First-principles data

r2SCAN predicts that cubic perovskite HgCsF3 (under an applied pressure of 2.5 GPa) has a lattice constant a of 4.540 Å, a density of 6.928 g/cm³, a mean distance to the nearest neighbour of 2.458 Å, a shortest distance from F to its first shell of neighbours of 2.270 Å, a longest distance from F to its first shell of neighbours of 2.270 Å and a change in volume of -3.659 %. Measurements on HgCsF3 (Pm-3m) at ambient pressure find a = 4.57 Å (diffraction). PBE predicts that Ti3Ni2 in P-3m1 has a magnetic moment of 0.5 μB/atom. PBEsol gives hcp zinc ((0001) biaxial strain, ε = +1.2%) a resistivity at 300 K of 6 μΩ cm. When unstrained Zn (hexagonal, P63/mmc) is measured, the resistivity is 5.92 μΩ cm (298 K). PET-MAD-S 1.6 (machine-learned potential) gives Nb2TaCN2 in P-6m2, no. 187 (remark: without LO-TO splitting) a highest zone-center phonon of 724 cm-1.